DFT results

Ga2Se5 in C2/m, no. 12 by derived from HSE06, and from the study of doping limits (r2SCAN+rVV10, against HSE06's band edges) -> span between the two doping limits 0.73 eV
La6Sc4Al5BO24 in I-4c2, no. 120 by an estimate of Ce³⁺'s light (r2SCAN+U ΔSCF and a learned potential's force constants, scaled to measurement) -> estimated energy of Ce³⁺'s 5d-4f emission 1.54 eV
CuAl2Se4 in I-42m, no. 121, neutral V_Se defect by r2SCAN -> change of the net moment by a vacancy 0.00 μB
PdW2N3 in P-6m2 by r2SCAN -> shear modulus 131 GPa, Young's modulus 345 GPa
Ir2FeGa(111) surface in Fm-3m, no. 225 by r2SCAN -> surface energy 2.3 J/m²
Y2BeB2O7 in P-421m, no. 113 by an estimate of Ce³⁺'s light (PBEsol ΔSCF and a learned potential's force constants, scaled to measurement) -> estimated energy of Ce³⁺'s 5d-4f emission 3.10 eV
ordered Hf0.5Ti0.5NI in P2/c, no. 13 by HSE06 -> theoretical least direct gap 1.38 eV, theoretical band gap with spin-orbit coupling 1.29 eV
CeHf2N4 in Pnma, no. 62 by r2SCAN -> shear modulus 108 GPa, Young's modulus 275 GPa
K6CdAs2Se in R-3m, no. 166 by r2SCAN+rVV10 -> density 2.56 g/cm³, energy above competing phases 7 meV/atom, cohesive energy 2.32 eV/atom
IrSnGe in C2/m, no. 12 by r2SCAN -> energy of formation -0.2 eV per atom
Pt8Te7 in R3m, no. 160 by r2SCAN+rVV10 -> net moment 0.0 μB per atom
RhPdP in Pnma, no. 62 by r2SCAN -> shear modulus 61 GPa, Young's modulus 164 GPa
W2Si2SeS7 in Pc by an optimally tuned hybrid (PBE-based, with a spin-orbit correction) -> theoretical excess of the least direct gap over the band gap, by the optimally tuned hybrid 0.00 eV
Pt6Si2P in I4/mmm, (001) surface by the study of adsorption in HSE06 (starting from r2SCAN's structures) -> adsorption energy of H by HSE06 -0.40 eV, adsorption energy of S by HSE06 0.22 eV, adsorption energy of H less that of S by HSE06 -0.62 eV
Ca2InNb3O10 in P21/m, no. 11 by r2SCAN -> energy of formation -2.9 eV per atom
Ni3In2Sb in Immm, no. 71 by LDA -> density 9.06 g/cm³, energy above competing phases 50 meV/atom, states at Fermi level 0.65 per eV per atom
LiAl7Ta16O48 in Fmmm, no. 69 by r2SCAN -> bulk modulus 236 GPa
BiMg2AlMo6O24 in R3, no. 146 by r2SCAN -> bulk modulus 24 GPa
Ti4GeC3 in R-3m, face: (0 1 8) by a learned potential, on slabs that it relaxed and DFT didn't -> mean surface energy of the equilibrium shape, from slabs that a learned potential relaxed and DFT didn't 2.03 J/m², share of the equilibrium shape on its main form of face, from slabs that a learned potential relaxed and DFT didn't 81 %, flatness of the equilibrium shape, from slabs that a learned potential relaxed and DFT didn't 1, elongation of the equilibrium shape, from slabs that a learned potential relaxed and DFT didn't 1, sphericity of the equilibrium shape, from slabs that a learned potential relaxed and DFT didn't 0.84, share of the equilibrium shape on {018}, from slabs that a learned potential relaxed and DFT didn't 81 %
Sr24AgSi7O8 in Pm, no. 6 by r2SCAN+rVV10 -> shear modulus 36 GPa, Young's modulus 87 GPa
CoSbO4 in P-421m, no. 113 by r2SCAN+U -> magnetisation 0.00 T, lead of parallel spins over the best other order -52 meV per magnetic atom
2H-SnS2 in P-3m1 by vdW-DF-cx -> net moment 0.0 μB per atom
Li2MgHf2N4 in Pm, no. 6 by r2SCAN -> net moment 0.0 μB per atom
Zr5IrTe3 in C2/m, no. 12 by r2SCAN -> energy of formation -0.9 eV per atom